{"formula": "V2Al3As3", "sg": "R32, rhombohedral", "xc": "PBEsol", "a [Å]": 6.843, "unit-cell parameter c [Å]": 9.059}
{"formula": "wurtzite CuI", "sg": "P63mc", "case": "Se substituting for I, 1 in 18", "xc": "PBE", "a [Å]": 4.264, "unit-cell parameter c [Å]": 7.029, "average distance from the impurity site to the 4 nearest atoms [Å]": 2.351, "per-atom volume change ΔV/V0 [%]": -1.472}
{"formula": "Al4Ga2PAs5", "sg": "Cm, monoclinic", "xc": "PBEsol", "a [Å]": 14.79, "b-axis length [Å]": 3.979, "unit-cell parameter c [Å]": 9.497}
{"formula": "Ga2TlLa3In3", "sg": "P3, trigonal", "case": "cadmium replacing gallium (Cd_Ga) (next to 3 In and 6 La), substitution level 1/6", "xc": "PBE", "a [Å]": 7.890, "unit-cell parameter c [Å]": 4.624, "average distance from the impurity site to the 9 nearest atoms [Å]": 3.244, "per-atom volume change ΔV/V0 [%]": 1.003}
{"formula": "Sc2BC2", "sg": "I4/mmm, tetragonal", "xc": "r2SCAN", "a [Å]": 3.340, "unit-cell parameter c [Å]": 10.67, "experiment": "a = 3.326, c = 10.674 Å (diffraction)"}
{"formula": "CdGeP2 chalcopyrite", "case": "indium replacing cadmium (In_Cd), substitution level 1/8", "xc": "PBEsol", "a [Å]": 5.736, "unit-cell parameter c [Å]": 10.90, "average distance from the impurity site to the 4 nearest atoms [Å]": 2.554, "per-atom volume change ΔV/V0 [%]": 1.117}
{"formula": "TaWSe3Te", "sg": "P3m1, trigonal", "xc": "rev-vdW-DF2", "a [Å]": 3.434, "unit-cell parameter c [Å]": 13.19}
{"formula": "MnCr2O4", "sg": "I41md", "xc": "LDA", "a [Å]": 5.875, "unit-cell parameter c [Å]": 8.026}